DFT results

[rev-vdW-DF2] SnHfS2Te2 [P-3m1], +2% biaxial strain parallel to (0001), zero out-of-plane strain (remark: doubtful): strain energy Es = 7.420 meV/atom
[PBEsol] α-CV2, uniaxial strain ε = -2% along [100]: cell volume per atom = 10.6 Å^3/atom [experiment: unstrained CV2 (Pbcn): volume 10.99 Å³/atom (diffraction)]
[LDA+U] HTT NiLa2O4 (remark: not the ground state): net spin moment = 0.29 μ_B/atom
[PBEsol+SOC] CrV3N4 [R-3m] (remark: doubtful): average DOS within approximately ±0.2 eV of the Fermi level = 0.755 states/eV per atom, maximum spin magnetic moment on a single atom = 2.057 Bohr magnetons